compound; symmetry; case; method; remark; result; experimental value
tetragonal hafnium oxide; -; +2.25% biaxial strain in the (001) plane, other dimensions held; PBE; -; computed band gap 4.24 eV; unstrained HfO2 (monoclinic, P21/c): band gap = 5.31 eV (powder, 300 K, diffuse reflectance)
CoNi2Cu2; No. 160; -1% biaxial strain in the (0001) plane; PBE; -; magnetic moment per atom 0.46 Bohr magnetons per atom; -
MoReSe4; No. 187; at 4.5 GPa; rev-vdW-DF2; -; "lattice constant a 3.232 Å; unit-cell parameter c 12.42 Å; ρ_calc 8.838 g/cc; average nearest-neighbor distance ⟨dNN⟩ 2.524 Å; shortest Se–neighbor distance in the first coordination shell 2.521 Å; first-shell Se bond distance (max.) 2.527 Å"; -
GaNbC2; No. 186; -; PBEsol; doubtful: the gap is so narrow that the bands may be inverted; conduction-band effective mass 0.34 m_e; -
Sr4N2O; No. 139; -; PBE; -; "ρ_calc 4.253 g/cc; average nearest-neighbor distance ⟨dNN⟩ 2.410 Å; lattice constant a 4.718 Å; unit-cell parameter c 13.84 Å; mean distance between the nitrogen site and the 9 closest atoms 3.123 Å"; -
YTlBr4; No. 65; -; PBEsol; -; first-shell Br bond distance (max.) 2.825 Å; -
RhCo3; No. 65; -; PBE; -; average volume per atom 11.9 Å³/atom; -
Mo4S3Se4Te; Cm; +1.6% uniaxial strain along [010], other dimensions held; PBE+D3(BJ); -; computed minimum vertical band gap 1.093 eV; -
GaBP2; No. 160; -; PBEsol; -; softest optical mode frequency at q = 0 (negative if unstable) 123.2 cm-1; -
B4N3As; No. 187; -; PBE+D3(BJ); -; formation energy 0.21 eV/atom; -
cubic perovskite RbZnF3; Pm-3m; -; HSE06; -; computed band gap 6.36 eV; -
BaSrRu2O6; No. 44; -2% biaxial strain in the (001) plane; WC; -; "mean density of states in a window of roughly ±0.2 eV centred on EF 0.564 states/eV per atom; spin polarisation near the Fermi level -0.50 %; max. atomic spin moment ms 0.986 μ_B"; -